crystal & space group & theory & atomic volume [A^3/atom] & measured \\
\hline
α-copper(II) orthovanadate & P-1 & r2SCANh & 11.9 & volume 11.98 Å³/atom (diffraction) \\
tetragonal Al1 Nb1 Zn2 & P4/mmm & DFT-r2SCAN & 15.0 & - \\
monoclinic Al4 Ba1 O7 & C2/c & DFT-r2SCAN & 13.8 & - \\
SrCu2Sb2 & I4/mmm & DFT-r2SCAN & 23.0 & - \\
CuNiV4O12 & P-1 & r2SCAN+U & 11.1 & - \\
GaS & R-3m & optB88-vdW & 22.3 & GaS (P63/mmc): volume 21.57 Å³/atom (diffraction) \\
Na2BaSi2O6 & P21 & DFT-r2SCAN & 14.1 & volume 14.02 Å³/atom (diffraction) \\
Zr2Pd2In & P4/mbm & DFT-r2SCAN & 19.3 & - \\
orthorhombic Cd4 Ge2 O10 & Imm2 & DFT-r2SCAN & 17.6 & - \\
tetragonal Fe5 Ir4 & I4/mmm & DFT-r2SCAN & 13.3 & - \\
tetragonal Ge2 Mg1 O7 Sr2 & P-421m & DFT-HSE06 & 14.9 & - \\
Ni2Sb3Te & Pm & r2SCAN+rVV10 & 21.3 & - \\
Cu2CdSiSe4 & Pmn21 & DFT-r2SCAN & 22.4 & - \\
Ba2RuO5 & I4mm & DFT-r2SCAN & 17.4 & - \\
orthorhombic F1 O2 Rb1 Se1 & Pnma & r2SCAN+rVV10 & 17.9 & - \\
tetragonal Ga2 Se1 Si1 & I-42d & DFT-HSE06 & 23.4 & - \\